Simulation summary

With r2SCAN+D3(BJ), we obtain for zirconium disulfide (ZrS2) (space group P63mc) a reciprocal of the direction-averaged inverse hole effective mass of 0.883 m_0. Calculations on ordered Al0.625Ga0.375N (space group C222) (uniaxial strain ∥ [100]: +1.5%) with LDA (remark: doubtful) yield a reciprocal of the direction-averaged inverse hole effective mass of 0.766 m_0. With AM05, we obtain for Al2InP2Sb (space group Cm) (remark: doubtful) a reciprocal of the direction-averaged inverse hole effective mass of 0.241 m_0. Calculations on C3H7NO2 (space group P-1) with r2SCAN+D3(BJ) (remark: doubtful: two programs disagree under rVV10) yield a reciprocal of the direction-averaged inverse hole effective mass of 7.659 m_0. With r2SCAN, we obtain for ordered Zn0.25Cd0.75Te0.25Se0.75 (space group R3m) a reciprocal of the direction-averaged inverse hole effective mass of 0.241 m_0. Calculations on magnesium metastannate (MgSnO3) (space group Cmcm) with r2SCAN (remark: doubtful) yield a reciprocal of the direction-averaged inverse hole effective mass of 2.138 m_0. Calculations on Sn2H2Cl4 (space group P21/c) (under 2 GPa pressure) with TM yield a reciprocal of the direction-averaged inverse hole effective mass of 1.526 m_0. Calculations on SrSbS4 (space group P-1) with HSE06 (remark: doubtful) yield a reciprocal of the direction-averaged inverse hole effective mass of 0.918 m_0. With LDA, we obtain for HfZrS3Se (space group Pm) a reciprocal of the direction-averaged inverse hole effective mass of 0.426 m_0. With PBEsol, we obtain for Cs2PdCdBr6 (space group I4/mmm) (remark: doubtful: two programs disagree under PBEsol) a reciprocal of the direction-averaged inverse hole effective mass of 1.931 m_0. Calculations on TiLa3O4Cl5 (space group Pnma) (-3% (100) biaxial strain, out-of-plane dimension fixed) with PBEsol yield a reciprocal of the direction-averaged inverse hole effective mass of 0.862 m_0, an E_strained − E_unstrained of 22.07 meV per atom and an average in-plane normal stress (+ tensile, − compressive) of -6.813 GPa. With rVV10, we obtain for C3H6N8 (space group P-1) ((001) biaxial strain, ε = +2%) (remark: doubtful) a reciprocal of the direction-averaged inverse hole effective mass of 3.021 m_0. Calculations on ordered Cd0.25Mg0.75O (space group Pmm2) with PBEsol (remark: doubtful) yield a reciprocal of the direction-averaged inverse hole effective mass of 2.202 m_0. Calculations on CdNi2Br6 (space group P-31m) with HSE06 (remark: doubtful) yield a reciprocal of the direction-averaged inverse hole effective mass of 0.881 m_0. When GaSe (P63mc) is measured, the hole mass is 2.16 m_e (film, 1 layer, in the basal plane, room-temperature ARPES). Calculations on 4H-gallium selenide (under +1.2% shear between [11-20] and [0001]) with rev-vdW-DF2 yield a reciprocal of the direction-averaged inverse hole effective mass of 0.193 m_0, an E_strained − E_unstrained of 0.100 meV per atom and a σ_shear of 0.110 GPa. Calculations on wurtz-stannite Cu2MgSiSe4 (uniaxial strain ∥ [010]: +0.5%) with r2SCAN yield a reciprocal of the direction-averaged inverse hole effective mass of 0.538 m_0, an E_strained − E_unstrained of 0.097 meV per atom and a uniaxial stress σ (positive in tension) of 0.327 GPa. With r2SCAN, we obtain for Ga5C3N (space group P63mc) a reciprocal of the direction-averaged inverse hole effective mass of 0.454 m_0, a Hill shear modulus of 104.5 GPa, a VRH-averaged elastic modulus E of 255.8 GPa, an elastic modulus C11 of 331.2 GPa and an elastic modulus C12 of 111.0 GPa. With TASK, we obtain for fluorosilane (SiH3F) (space group P21/c) (under +0.75% shear between [001] and [010]) (remark: doubtful) a reciprocal of the direction-averaged inverse hole effective mass of 3.034 m_0. As measured, unstrained Bi2O2Se (I4/mmm) has a hole mass of 2.41 m_e (single crystal, longitudinal, ARPES). Calculations on bismuth oxyselenide (Bi2O2Se) (space group I4/mmm) (under +0.75% shear between [001] and [100]) with LAK (remark: doubtful) yield a reciprocal of the direction-averaged inverse hole effective mass of 0.577 m_0. Calculations on C12H8AgN5Se3 (space group C2) with r2SCAN+D3(BJ) yield a reciprocal of the direction-averaged inverse hole effective mass of 0.624 m_0. Calculations on SnZrSe2S2 (space group P-4) (under 4.5 GPa pressure) with rSCAN (remark: doubtful) yield a reciprocal of the direction-averaged inverse hole effective mass of 0.946 m_0. Calculations on CTGS (Ca3Ga3Si2TaO14) with HSE06 (remark: doubtful) yield a reciprocal of the direction-averaged inverse hole effective mass of 3.359 m_0. Calculations on Cd3BeSe2Te2 (space group Pmm2) with AM05 yield a reciprocal of the direction-averaged inverse hole effective mass of 0.187 m_0 and a median of the energy distribution of optical transitions of 4.540 eV. With LDA, we obtain for AgAlSe2 (space group Ibam) a reciprocal of the direction-averaged inverse hole effective mass of 1.079 m_0. With LDA, we obtain for K2AgAuS2 (space group C2/m) a reciprocal of the direction-averaged inverse hole effective mass of 0.791 m_0, a Hill shear modulus of 11.79 GPa, a VRH-averaged elastic modulus E of 30.81 GPa, a ν (Hill average) of 0.307 and a longitudinal wave speed c_L in a polycrystal of 2.889 km s⁻¹. With r2SCAN, we obtain for PtCa2O4 (space group Cmmm) (under 12 GPa pressure) (remark: doubtful) a reciprocal of the direction-averaged inverse hole effective mass of 1.618 m_0. Experiment gives unstrained TiO2 (anatase, I41/amd) a hole mass of 0.8 m_e (298 K). Calculations on titanium dioxide(B) (space group C2/m) (under +6.75% shear between [001] and [010]) with r2SCAN (remark: doubtful) yield a reciprocal of the direction-averaged inverse hole effective mass of 3.732 m_0. With SG4, we obtain for C8H20Cl4Se2Sn (space group P21/c) (under 0.5 GPa pressure) a reciprocal of the direction-averaged inverse hole effective mass of 2.820 m_0. With r2SCAN, we obtain for Al5Ga2P7 (space group R3m) (uniaxial strain ∥ [11-20]: -2%) a reciprocal of the direction-averaged inverse hole effective mass of 0.356 m_0, an E_strained − E_unstrained of 3.791 meV per atom and a uniaxial stress σ (positive in tension) of -2.951 GPa. Calculations on TiPbBa2O6 (space group Fm-3m) ((001) biaxial strain, ε = +1%) with vdW-DF-C09 yield a reciprocal of the direction-averaged inverse hole effective mass of 1.216 m_0, an E_strained − E_unstrained of 2.619 meV per atom and an average in-plane normal stress (+ tensile, − compressive) of 2.850 GPa. Calculations on CuGa2PS2 (space group I-4m2) (+1.5% uniaxial strain along [001]) with PBEsol yield a reciprocal of the direction-averaged inverse hole effective mass of 0.268 m_0. With MS0, we obtain for antimony pentachloride (SbCl5) (space group P63/mmc) (remark: doubtful) a reciprocal of the direction-averaged inverse hole effective mass of 4.860 m_0.